First-principles data

When rhombohedral Cs6OCl4 (space group R-3c) (+2% biaxial strain in the (0001) plane, other dimensions held) is calculated with MACE-MPA-0 (machine-learned potential), the energy relative to the unstrained cell is 2.773 meV/atom and the mean in-plane stress, positive in tension is 0.525 GPa. We ran rigid-ion Morse (force field) on monoclinic SnGe3O8 (space group C2/m) (+1% biaxial strain in the (001) plane) and found that its volume is 10 Å³ per atom. When 2H-MoTe2 (+0.75% biaxial strain in the (0001) plane) is calculated with optB88-vdW, the volume is 27 Å³ per atom. Measurements on unstrained MoTe2 (P63/mmc) find a volume of 24.96 Å³/atom (diffraction). When orthorhombic FeCoPtNi (space group Pmmm) (+2% biaxial strain in the (001) plane) is calculated with EAM (force field), the energy relative to the unstrained cell is 2.906 meV/atom and the mean in-plane stress, positive in tension is 1.759 GPa. When Ni2CuSn (space group Pmm2) (on the lattice of Ag2CuSn) is calculated with vdW-DF-cx, the density of states within about 0.2 eV of the Fermi level is 0.980 states/eV per atom. When trigonal HgZnS2 (space group P3m1) is calculated with HSE06@PBE, the calculated band gap is 1.0 eV. When monoclinic Ge7Sn (space group Cm) is calculated with PET-OMat-S (machine-learned potential), the volume is 25 Å³ per atom. We ran DFT-HSE06 on orthorhombic Cs2Sn2Cl3Br3 (space group Pmm2) (+2.4% biaxial strain in the (001) plane, other dimensions held) and found that its calculated smallest direct gap is 1.708 eV. Experimentally, unstrained CsSnCl1.5Br1.5 (alloy, Pm-3m) has a band gap of 2.26 eV (diffuse reflectance). We ran revPBE on rhombohedral AgFeC2O6 (space group R-3) (-3% uniaxial strain along [0001], other dimensions held) (remark: not the ground state) and found that its largest spin moment on one atom is 4.040 μB. When TaCoIr (space group Imma) is calculated with DFT-PBEsol, the density of states within about 0.2 eV of the Fermi level is 1.263 states/eV per atom, the spin polarisation near the Fermi level is -18.26 % and the largest spin moment on one atom is 0.641 μB. When orthorhombic W3MoSe8 (space group Pmm2) (-1.6% uniaxial strain along [100]) is calculated with rev-vdW-DF2, the volume is 20 Å³ per atom. When tetragonal Sr2AlTaO6 (space group P4/mmm) (+2% biaxial strain in the (001) plane) is calculated with DFT-PBEsol, the energy relative to the unstrained cell is 11.09 meV/atom and the mean in-plane stress, positive in tension is 7.394 GPa. We ran optB88-vdW on trigonal WReSe2Te2 (space group P3m1) and found that its calculated band gap is 0.0 eV. We ran MACE-MPA-0 (machine-learned potential) on trigonal MoNiP2 (space group P-3m1) and found that its volume is 13 Å³ per atom. When hexagonal W3MoTe8 (space group P-6m2) is calculated with rev-vdW-DF2, the calculated smallest direct gap is 0.888 eV. When orthorhombic LuTaO4 (space group Cmmm) is calculated with SevenNet-l3i5 (machine-learned potential) (remark: without LO-TO splitting), the highest zone-center phonon frequency is 788 cm⁻¹. When K2GeAs2 (space group Ibam) (+3% biaxial strain in the (001) plane) is calculated with GLLB-SC, the calculated band gap is 2.0 eV. When monoclinic AlGaAs2 (space group Cm) (Cm order with 56% unlike pairs) is calculated with DFT-PBEsol, the energy relative to the Cm order with 44% unlike pairs is 0.525 meV/atom. We ran rev-vdW-DF2 on ZrPtS2Se2 (space group P-3m1) (on the lattice of TiPtS2Se2) and found that its mean distance to the nearest neighbour is 2.523 Å and its mean distance from the Zr site to its 6 nearest neighbours is 2.553 Å. We ran DFT-PBE on ZB InP and found that its lattice constant a is 5.947 Å, its density is 4.604 g/cm³, its mean distance to the nearest neighbour is 2.575 Å, its shortest distance from In to its first shell of neighbours is 2.575 Å and its longest distance from In to its first shell of neighbours is 2.575 Å. As measured, it has a = 5.869 Å (zincblende, 300 K) and a density of 4.78 g/cm³ (single crystal, 298 K). We ran Stillinger-Weber (force field) on trigonal Zn8S5Se3 (space group P3m1) (+3% biaxial strain in the (0001) plane, other dimensions held) and found that its energy relative to the unstrained cell is 21.14 meV/atom and its mean in-plane stress, positive in tension is 5.148 GPa. We ran PET-OMat-S (machine-learned potential) on tetragonal PbZnS2 (space group P-4m2) and found that its volume is 27 Å³ per atom. When K2NiZrO4 (space group F-43m) is calculated with DFT-PBE, the density is 2.781 g/cm³, the mean distance to the nearest neighbour is 2.347 Å, the lattice constant a is 8.869 Å and the mean distance from the Ni site to its 4 nearest neighbours is 1.895 Å. We ran DFT-PBE on tetragonal CoNiCu2 (space group P4mm) and found that its density of states within about 0.2 eV of the Fermi level is 0.711 states/eV per atom, its spin polarisation near the Fermi level is -52.84 % and its largest spin moment on one atom is 1.629 μB.